DFT results

formula	space group	case	functional	result	lab value
Sb	Pm-3m	-	r²SCAN	density ρ 6.827 g/cm3; mean nearest-neighbour distance 3.094 Å; unit cell dimension a 3.094 Å; mean Sb-site bond distance (CN = 6) 3.094 Å	a = 3.16 Å (diffraction); Sb (α, R-3m): density = 6684 kg/m³, or 6.684 g/cm³ (293 K)
VMoN2	P-3m1	biaxially strained by -1.2% in the (0001) plane	revTPSS	D(E) averaged from about 0.2 eV below to about 0.2 eV above EF 0.459 states/eV per atom; mean Fermi speed 5.080 10⁵ m/s	-
cubic SrTiO3	Pm-3m	-	BLYP	V/N 12.6 Å3/atom	volume = 11.91 Å³/atom (diffraction)
MnI2	-	two-dimensional (2D) nanosheet, at the lattice parameters of MgI2	PBE	net spin moment 1.67 μB per atom	-
Au3Ag3Sn2	Pmm2	under an applied pressure of 2.5 GPa	SevenNet-0 (machine-learned potential)	V/N 19.5 Å3/atom	-
h-BN	P63/mmc	+1.5% uniaxial strain along [1-100]	rev-vdW-DF2	mean lateral strain ε_lat -0.104 %	-
MgO	P6_3/mmc	-	PBEsol	total (electronic + ionic) dielectric constant 5.2	MgO (Fm-3m): static permittivity = 9.8 (bulk)
Cs2TlInF6	Fm-3m	at the lattice parameters of Cs2TlFeF6	PBEsol	computed VBM–CBM gap 3.59 eV	-